DFT-r2SCAN predicts that Zn3SSeTe in Pm, No. 6 has an a of 7.002 Å, a lattice constant b of 4.057 Å and a unit-cell parameter c of 9.906 Å.
DFT-r2SCAN predicts that Ba2Au in I4/mcm, No. 140 has an a of 7.970 Å and a unit-cell parameter c of 7.760 Å.
DFT-HSE06 predicts that Ag2InGaTe4 in I-42m has an a of 6.285 Å, a unit-cell parameter c of 13.15 Å, a density ρ of 5.823 g/cm^3, an average nearest-neighbor distance ⟨d_NN⟩ of 2.710 Å and a minimum atomic pair distance r_min of 2.654 Å.
DFT-r2SCAN predicts that Ba2ZnReO6 in Fm-3m, No. 225 has an a of 8.102 Å. In experiments on it, a = 8.115 Å (295 K, powder X-ray diffraction).
DFT-r2SCAN predicts that ordered In0.6Al0.4As0.2Sb0.8 in C2, No. 5 has an a of 14.02 Å, a lattice constant b of 6.304 Å and a unit-cell parameter c of 9.948 Å.
DFT-HSE06 gives an Ag-on-Li substitution in lithium manganese(III) oxide (LiMnO2) in Fddd, No. 70 (1 in 8) an a of 8.086 Å, a lattice constant b of 8.082 Å, a unit-cell parameter c of 9.478 Å, a mean distance between the dopant and its 6 nearest neighbours of 2.324 Å and a relative change in volume per atom of 5.159 %.
DFT-r2SCAN predicts that a P-on-N substitution (next to 6 Nb) in TiNb2N3 in P-6m2, No. 187 (1 in 12) has an a of 2.979 Å, a unit-cell parameter c of 8.548 Å, a mean distance between the dopant and its 6 nearest neighbours of 2.349 Å and a relative change in volume per atom of 4.468 %.
DFT-PBEsol predicts that Y2CdSe4 in I4_1/amd, No. 141 has an a of 8.215 Å and a unit-cell parameter c of 11.60 Å.
DFT-PBEsol predicts that In12SnBi3 in P4/mmm, No. 123 has an a of 4.555 Å and a unit-cell parameter c of 20.81 Å.
DFT-r2SCAN predicts that TaNbGe in Pnma, No. 62 has an a of 6.803 Å, a lattice constant b of 3.541 Å, a unit-cell parameter c of 8.479 Å, a density ρ of 11.27 g/cm^3, an average nearest-neighbor distance ⟨d_NN⟩ of 2.621 Å and a minimum atomic pair distance r_min of 2.591 Å.
DFT-r2SCAN predicts that Ga substituting for Si (site 7 of 8) in Si8Ge5Sn3 in Cm (1 in 16) has an a of 17.73 Å, a lattice constant b of 3.980 Å, a unit-cell parameter c of 13.51 Å, a mean distance between the dopant and its 4 nearest neighbours of 2.525 Å and a relative change in volume per atom of 0.130 %.
DFT-r2SCAN predicts that a Sn-on-Sb substitution in ordered LaAs0.5Sb0.5 in R-3m, No. 166 (1 in 7) has an a of 4.491 Å, a unit-cell parameter c of 22.26 Å, a mean distance between the dopant and its 6 nearest neighbours of 3.270 Å and a relative change in volume per atom of -0.017 %.